Benchmark for FeNbO4 (C2/m)

Volume. Calculations give 12.67 Å³/atom with HSE06 hybrid DFT, 12.72 Å³/atom with r2SCAN+U+rVV10, 13 Å³/atom with DFT (PBE), 12.81 Å³/atom with r2SCAN+U, 12.65 Å³/atom with r2SCAN+rVV10 and 12.73 Å³/atom with r2SCAN meta-GGA. Measurements give 12.11 Å³/atom (diffraction).